Calculated properties

* hexagonal MgNiSc (space group P-62m): hybrid DFT (HSE06) theoretical energy gap 0.00 eV
* monoclinic AlGaInYSb4 (space group Pm): DFT (r2SCAN) (remark: without LO-TO splitting) top zone-centre optical mode 303 cm-1
* hexagonal Ca3NAs (space group P63/mmc): r2SCAN50 theoretical energy gap 3.35 eV
* tetragonal Ni2CuW (space group I-4m2): DFT (LDA) (remark: doubtful: it includes the strain energy of another functional's geometry) formation energy 0.11 eV/atom
* monoclinic Ga2AlLa3Ba3Si3 (space group C2): DFT (r2SCAN) frequency of the lowest Γ-point optical mode (negative values denote imaginary frequencies) 58.64 cm-1
* tetragonal Ni2PtRuGe2 (space group P4mm): DFT (PBEsol) magnetic moment 0.03 μB/atom
* AlB2-type VB2 (space group P6/mmm): SG4 theoretical energy gap 0.00 eV [experiment: band gap = 0 eV (a metal, no gap)]
* CuBiS2 (space group Pnma), at 1.5 GPa: DFT (PBEsol) V/N 20.7 Å³/atom [experiment: CuBiS2 (Pnma) at ambient pressure: volume = 21.85 Å³/atom (diffraction)]
* tetragonal Al2TeSe4 (space group I4/m): DFT (PBEsol) (remark: doubtful) conduction-band effective mass 0.25 m₀
* monoclinic CaAs2N4 (space group Cc): BEEF-vdW formation energy 0.04 eV/atom
* trigonal beryllium monosulfide (space group P-3m1): r2SCAN+D3(BJ) theoretical energy gap 4.02 eV [experiment: BeS (F-43m): band gap = 5.5 eV]
* cubic tetrafluorogermane (space group I-43m), at p = 2 GPa: DFT (LDA) frequency of the lowest Γ-point optical mode (negative values denote imaginary frequencies) 145.2 cm-1
* monoclinic PtSnVSe6 (space group Cm): rVV10 bulk modulus K 44 GPa
* rhombohedral bismuth iron oxide, -1% biaxial strain parallel to (0001): MACE-MPA-0 (machine-learned potential) frequency of the lowest Γ-point optical mode (negative values denote imaginary frequencies) 85.25 cm-1
* orthorhombic AuLaSe2 (space group Pnnm), -3% biaxial strain parallel to (010): MN15 theoretical smallest direct gap 3.538 eV
* zinc blende aluminium nitride, uniaxial strain ∥ [001]: +3%: G0W0+BSE refractive index at λ = 589 nm from the Bethe–Salpeter equation 2.187 [experiment: unstrained AlN (wurtzite, P63mc): refractive index = 2.15 (300 K, infrared)]
* orthorhombic NbHfSi (space group Ima2): PBEsol+DMFT largest lasting magnetic moment of any d shell in the paramagnetic regime 0.088 μ_B, largest instantaneous d-electron local moment 1.740 μ_B, quasiparticle mass renormalization 1.063
* Y2IrNiB2N2 (space group P-4m2): MACE-MPA-0 (machine-learned potential) frequency of the lowest Γ-point optical mode (negative values denote imaginary frequencies) 100.8 cm-1
* Ga2Al2As3Sb (space group C2), -3% biaxial strain in the (001) plane: DFT (r2SCAN) strain energy 18.87 meV atom⁻¹, half-trace of the in-plane stress tensor (compression negative) -4.263 GPa
* orthorhombic InCd2KSe2S2 (space group Fmm2): r2SCAN+D3(BJ) (remark: doubtful: it includes the strain energy of another functional's geometry) formation energy -0.90 eV/atom
* orthorhombic Sn2Mg2SSe3 (space group Pmm2): DFT (PBEsol) V/N 23.0 Å³/atom
* Ca3Fe2PbO9 (space group P-3m1): DFT (PBEsol) bulk modulus K 83 GPa
* ZrTiPt2Si2 (space group P-4m2), -4.5% biaxial strain in the (001) plane: PBEsol on HSE06 bands + SOC isotropic average of the electron mobility at T = 300 K 287.1 cm2/V·s, mean μ_e in the strained plane at 300 K 343.4 cm2/V·s, mobility of electrons along the normal to the strained plane at T = 300 K 174.6 cm2/V·s, isotropically averaged hole mobility (T = 300 K) 236.8 cm2/V·s, μ_p (∥ strained plane, avg., 300 K) 260.6 cm2/V·s, hole mobility perpendicular to the strained plane at 300 K 189.2 cm2/V·s
* rhombohedral GaTi6O (space group R-3): DFT (PBEsol) formation energy -0.88 eV/atom